Simulation summary

Calculations on W2MoPt [R-3m] with DFT (PBEsol) (remark: without LO-TO splitting) yield a highest zone-center phonon frequency of 234 cm⁻¹.
With r2SCAN meta-GGA, we obtain for Y2CoPdC [P4/mmm] (biaxial ε∥ = -1%, (001) plane) a lattice constant a of 4.918 Å, a lattice constant c of 3.580 Å, a density of 6.812 g/cm³, a mean distance to the nearest neighbour of 2.308 Å, a shortest distance from Co to its first shell of neighbours of 1.790 Å and a longest distance from Co to its first shell of neighbours of 1.790 Å.
With rVV10, we obtain for C2H6O6 [P21/c] a volume of 8 Å³ per atom. In experiments on it, the volume is 8.73 Å³/atom (100 K, diffraction).
With r2SCAN meta-GGA, we obtain for LuMn2Al5 [I4/mmm] a density of states within about 0.4 eV of the Fermi level of 0.372 states/eV per atom and a largest spin moment on one atom of 3.181 μB.
With r2SCAN+rVV10, we obtain for ordered NbS0.5Se0.5Te [P3m1] (biaxial ε∥ = -0.5%, (0001) plane) a volume of 24 Å³ per atom.
Calculations on Sn2BiNbO6 [R3] (uniaxial strain ∥ [11-20]: +1.5%) with AK13 yield a calculated band gap of 2.4 eV.
With HSE06 hybrid DFT, we obtain for FeAu2In [Pmmm] (uniaxial strain ∥ [100]: -1.5%) (remark: doubtful) a volume of 17 Å³ per atom.
Calculations on SrCaIr3Rh [R3m] with DFT (PBEsol) yield a volume of 18 Å³ per atom.
With DFT (PBEsol), we obtain for Ga3AsTe3 [R3m] a volume of 26 Å³ per atom.
Calculations on MnAgIn2Te4 [I-42m] (biaxial ε∥ = +1.5%, (001) plane) with DFT-LDA yield a net magnetic moment of 0.5 μB per atom.
With PET-OMat-S (machine-learned potential), we obtain for UPt2Sn [P63/mmc] (biaxial ε∥ = +2.4%, (0001) plane) (remark: doubtful: it relaxed to a cell whose proportions differ from the given one's by over 8%) an energy relative to the unstrained cell of 7.902 meV/atom and a mean in-plane stress, positive in tension of 2.012 GPa.
With DFT-LDA, we obtain for LiGa2PSe2 [I-4m2] a calculated smallest direct gap of 1.263 eV.
Calculations on Sr3Sc2O6 [I4/mmm] (sheared by +2.25% between the [100] and [001] axes) with DFT (PBEsol) yield a hole mass (harmonic mean over directions) of 1.257 m_e, an energy relative to the unstrained cell of 1.120 meV/atom and a shear stress of 1.079 GPa.
Calculations on ordered Rb0.5K0.5ClF6 [R-3] (biaxial ε∥ = -2%, (11-20) plane) with HSE06 hybrid DFT yield a calculated band gap of 4.6 eV.
Calculations on BaBiO3 [Fm-3m] with DFT (PBEsol) yield a volume of 17 Å³ per atom. Measurements on BaBiO3 (C2/m) find a volume of 16.51 Å³/atom (diffraction).
Calculations on In5AgSeS7 [R3m] with DFT (PBEsol) yield a formation energy of -0.5 eV per atom.
Calculations on BiTaS4 [P2/m] with rVV10 yield a lowest optical phonon at the zone centre (negative if imaginary) of -109.4 cm⁻¹.
Calculations on MnZnGa4O8 [F-43m] (biaxial ε∥ = +2%, (111) plane) with MACE-MPA-0 (machine-learned potential) yield an energy relative to the unstrained cell of 8.168 meV/atom and a mean in-plane stress, positive in tension of 5.776 GPa.
With MN12-SX, we obtain for GaAlS2 [I4/mcm] a calculated smallest direct gap of 1.367 eV.
Calculations on Mo3Se4Te2 [P-6m2] with HSE06+D3(BJ) (remark: doubtful: it includes the strain energy of another functional's geometry) yield a formation energy of -0.6 eV per atom.
With M05-2X, we obtain for tetragonal CHN [I4mm] (pressure: 2 GPa) a calculated smallest direct gap of 11.40 eV.
Calculations on cesium hexafluorobromate [R-3m] (uniaxially strained by +3% along [0001], zero transverse strain) with r2SCAN meta-GGA yield an energy relative to the unstrained cell of -0.067 meV/atom and a uniaxial stress, positive in tension of 0.575 GPa.
With rMS-RPBEl, we obtain for CoPt2Ni8 [C2/m] (+1% biaxial strain in the (010) plane) a net magnetic moment of 0.7 μB per atom.
With DFT (PBEsol), we obtain for NbW6Al [R-3m] (remark: without LO-TO splitting) a highest zone-center phonon frequency of 312 cm⁻¹.
With r2SCAN meta-GGA, we obtain for Cd3P2O8 [P-1] (constrained to the Cu3P2O8 lattice) (remark: doubtful: a control may not isolate what it is meant to, or may not be quite as described) a calculated band gap of 3.2 eV.
With vdW-DF3-opt1, we obtain for Zr4TaGe3 [I4/mcm] a formation energy of -0.8 eV per atom.
Calculations on fct CoPt (uniaxial strain ∥ [001]: +0.5%) with DFT (PBEsol) yield a volume of 13 Å³ per atom. Measurements on unstrained CoPt (P4/mmm) find a volume of 13.34 Å³/atom (diffraction).
Calculations on BaCaCuZn4Ge3 [P-4m2] (biaxially strained by +3% in the (001) plane, cell otherwise fixed) with PET-OMat-S (machine-learned potential) yield an energy relative to the unstrained cell of 11.60 meV/atom and a mean in-plane stress, positive in tension of 2.803 GPa.
With DFT (PBEsol), we obtain for Cs3SF [Pm-3m] (remark: without LO-TO splitting) a highest zone-center phonon frequency of 204 cm⁻¹.
With r2SCAN+D4, we obtain for C2H8ClN5O [P-1] (-4.5% uniaxial strain along [001]) (remark: doubtful) a hole mass (harmonic mean over directions) of 5.492 m_e.
Calculations on Mg4ZrNbFe2Rh8 [I4/mmm] with DFT (PBEsol) yield a largest spin moment on one atom of 3.174 μB.
With PBEsol+SOC, we obtain for Hf2CAs [P63/mmc] (biaxial ε∥ = -2%, (0001) plane) a volume of 15 Å³ per atom.